When As1 F1 O4 Ti1 (C2/c, No. 15) is calculated with r²SCAN, the rigidity modulus is 48.9 GPa, the Young's modulus E is 117 GPa, the Poisson's ratio σ is 0.20, the volumetric mass density is 3.81 g/cm^3, the bulk modulus B is 48.9 GPa and the universal elastic anisotropy (A_U) is 2.5.
Measurements on NbP (I41md) find a density of 6.504 g/cm³ (X-ray) and a bulk modulus of 207 GPa (synchrotron XRD in a diamond anvil cell). When NbP (I41md) is calculated with r²SCAN, the rigidity modulus is 117 GPa, the Young's modulus E is 292 GPa, the Poisson's ratio σ is 0.25, the volumetric mass density is 6.44 g/cm^3, the bulk modulus B is 194 GPa and the universal elastic anisotropy (A_U) is 0.34.